Simulation summary

compound  space group  functional  remark  net spin moment [μ_B/atom]  expt.
TlMoF6  C2/m  r2SCAN+U  the magnetic order is undecided  0.12  -
VPt3  Pm-3m  r2SCAN+rVV10  -  0.34  saturation moment per atom = 0.025 μB (4.2 K, high-field magnetization to 150 kOe)
AgNO3  Pnma  r2SCAN  -  0.00  -
Rb2ZnGeTe4  C2  r2SCAN  -  0.00  -
Co2TeO6  P21212  r2SCAN+U  -  0.00  -
TlCu2Br3  Cmcm  r2SCAN  -  0.00  -
BaTh(BO3)2  R-3c  r2SCAN  -  0.00  -
FeTa3O6  P63/mcm  PBE  -  0.00  -